DFT results

## Mg3Zn4O7 in Imm2, La incorporated on the Mg sublattice (La_Mg) (site 2 of 2), 1 out of 6
MS-B86bl results
remark: doubtful: it includes the strain energy of another functional's geometry
substitutional energy: -0.1 eV

## Cu3Au-type Pt3Sn, Au incorporated on the Sn sublattice (Au_Sn), 1 out of 8
LDA results
remark: doubtful: it includes the strain energy of another functional's geometry
substitutional energy: 1.8 eV

## La3CdAlS7 in P63, neutral S monovacancy (V_S) (site 2 of 3), relative to the pure elements, supercell of 24 atoms
SevenNet-l3i5 (machine-learned potential) results
formation energy E_f: 2.7 eV

## La8PtGe5 in I-4, Al incorporated on the Ge sublattice (Al_Ge) (site 2 of 2), 1 out of 10
r2SCAN results
length of lattice vector a: 9.291 Å
c lattice constant: 9.516 Å
mean distance between the dopant and its 8 nearest neighbours: 3.295 Å
relative change in volume per atom: 0.368 %

## In3Al2N4As(11-20) surface in R3m, film 3.5 angstroms in thickness
HSEsol results
ionization energy: 6.1 eV

## TlGaO2 in Ima2, neutral Tl vacancy, 32-atom cell, from the pure elements
PET-OMat-S+D3(BJ) (machine-learned potential) results
formation energy E_f: 1.4 eV

## LaOH in F-43m, neutral Li in an interstitial position (Li_i), relative to the pure elements, supercell of 24 atoms
PBEsol results
formation energy E_f: 1.3 eV

## Zr2SSe3 in Pmn21, sheet, 1 layer
mBEEF results
ionization energy: 6.3 eV

## stishovite (silicon(IV) oxide), (100) slab, film 10.5 angstroms in thickness
LDA results
calculated minimum direct band gap: 4.703 eV
expt.: bulk SiO2 (P42/mnm): optical gap = 8.75 eV (single crystal, 290 K, optical absorption threshold)

## ZnAlSbTe(11-20) surface in R3m, film 6.5 angstroms in thickness
HSE06 results
surface energy per unit area: 0.5 J m⁻²

## TaNbMnB4(010) surface in Imm2, film 6.4 angstroms in thickness
PBEsol+DMFT results
calculated band gap: 0.0 eV

## YCd2SbO6 in R3, Sn incorporated on the Sb sublattice (Sn_Sb), 1 out of 4
PBEsol results
remark: doubtful: the moment doesn't fit the electron count, so bands are partly filled on this k-mesh
net spin magnetic moment per cell: 0.873 μ_B
largest atomic spin magnetic moment: 0.091 μ_B

## CdSbI in P21/m, 2D sheet, 1 layer thick
SevenNet-l3i5+D3(BJ) (machine-learned potential) results
cleavage energy: 0.2 J m⁻²

## TaIr2Cu in I4/mmm, neutral Ir monovacancy (V_Ir), relative to the pure elements, supercell of 32 atoms
HSE06 results
remark: doubtful: it includes the strain energy of another functional's geometry
formation energy E_f: 2.9 eV

## TiVO4 in I41md, As incorporated on the O sublattice (As_O) (next to 1 Ti and 2 V), 1 out of 24
LDA results
remark: doubtful: it includes the strain energy of another functional's geometry
substitutional energy: 7.8 eV

## Zn2Cl3Br in Pmm2
r²SCANh results
calculated largest E_g near the Fermi energy: 4.300 eV
calculated E_LUMO − E_HOMO: 4.300 eV

## MgPd7Sb2As2 in C2/m
HSE06 results
remark: doubtful: it includes the strain energy of another functional's geometry
formation energy: -0.5 eV atom⁻¹

## Ca2Pd2Al4SiGe in Amm2
r2SCAN results
transverse acoustic velocity v_T in polycrystalline form: 3.441 km s⁻¹
θ_D from the mean sound velocity: 428.5 K

## BaTiF5 in C2/c
r2SCAN results
length of lattice vector a: 9.795 Å
unit-cell edge length b: 7.103 Å
c lattice constant: 8.145 Å

## Zr4SnC2Sb in P-6m2, neutral H in an interstitial position (H_i), 32-atom host supercell
r2SCAN results
electronic DOS in a window of about ±0.4 eV centered on the Fermi energy: 0.400 states/eV per atom

## Sc3Zn9Al2 in C2/m, Lu substituting for Sc (12-fold site), 1 in 6
r2SCAN results
length of lattice vector a: 12.84 Å
unit-cell edge length b: 9.154 Å
c lattice constant: 4.111 Å
mean distance between the dopant and its 12 nearest neighbours: 3.090 Å
relative change in volume per atom: 0.723 %

## MoCo2Al in Fm-3m
EAM (force field) results
G_VRH: 34.34 GPa
polycrystalline Young's modulus (Hill): 95.11 GPa
elastic stiffness constant C11: 153.3 GPa
elastic stiffness constant C12: 129.4 GPa
elastic stiffness constant C44: 67.24 GPa
Poisson's ratio ν_H in the Hill approximation: 0.385

## Pd2AgSn in P4/mmm
HISS results
electronic DOS in a window of about ±0.4 eV centered on the Fermi energy: 0.380 states/eV per atom

## Os2PO5 in I41/amd
N12 results
electronic DOS in a window of about ±0.4 eV centered on the Fermi energy: 0.125 states/eV per atom